Calculated properties

PET-OMat-S (machine-learned potential) gives TiMoN [I41md] a formation enthalpy of -0.86 eV per atom. DFT (r2SCAN) gives the (11-20) face of Ga2CO [R3m] (9.9 Å slab) an ionization energy of 4.58 eV. DFT (PBE) gives NiAl [R-3m] a density of states N(E) averaged over approximately EF ± 0.2 eV of 0.405 states/eV per atom and an average vF of 6.276 10⁵ m/s. DFT (r2SCAN) predicts that a Ge-on-Sn substitution (3-fold site) in MgAu2PbSn2 [R3m] (12.5% Ge substitution) has a density of states N(E) averaged over approximately EF ± 0.4 eV of 0.392 states/eV per atom. AM05 gives Hf4TiSnSiGeO16 [Pmmm] a volume per atom of 11.2 A^3/atom. DFT (r2SCAN) predicts that 2H-Ag has a cell length a of 2.904 Å, a cell length c of 4.755 Å, a crystallographic density Dx of 10.31 g cm⁻³, an average nearest-neighbor distance of 2.904 Å and an average distance from Ag to its 12 nearest neighbors of 2.907 Å. In experiments on it, a = 2.93, c = 4.79 Å (diffraction). In experiments on Ag (cubic close-packed, Fm-3m), the density is 10.5 g/cm³. rVV10 gives a freestanding sheet of SnSb2Te4 [R-3m] (N = 2 layers) an E_vac − E_CBM of 4.55 eV. DFT-LDA predicts that the (1 1 0) face of L10 NiFe [P4/mmm] (8.9 Å slab) has a magnetization M of 1.67 μB/atom. DFT (PBEsol) predicts that the (1 1 0) face of fluorite SrF2 (6.0 Å slab) has an E_vac − E_CBM of 0.86 eV. PET-OMAD-S (machine-learned potential) gives TiO2 [P3121] a volume per atom of 19.6 A^3/atom. Measurements on TiO2 (P42/mnm) find a volume of 10.41 Å³/atom (diffraction). DFT (PBE) gives the (001) surface of ZnP2O6 [C2/c] (9.5 Å film) an ionization energy of 7.28 eV. DFT (PBE) gives the (11-20) surface of TiSi3C4 [P3m1] (4.7 Å film) a work function Φ of 4.61 eV. DFT (r2SCAN) predicts that ordered PbS0.5Te0.25Se0.25 [Fmm2] has a computed energy gap of 0.80 eV. DFT-LDA gives the (1 1 0) face of full-Heusler MnNi2Sb (8.4 Å slab) a magnetization M of 1.05 μB/atom. HSE06@PBE gives the (0 1 0) face of ordered YGa0.5Al0.5N2 [Cm] (3.5 Å slab) an ionization energy of 4.51 eV. PBE+D3(BJ) gives ordered InAl0.5Ga0.5O3 [Cm] (remark: doubtful: it includes the strain energy of another functional's geometry) a ΔH_mix relative to InGaO3 (Cm) and InAlO3 (Cm) of 6.715 meV/atom.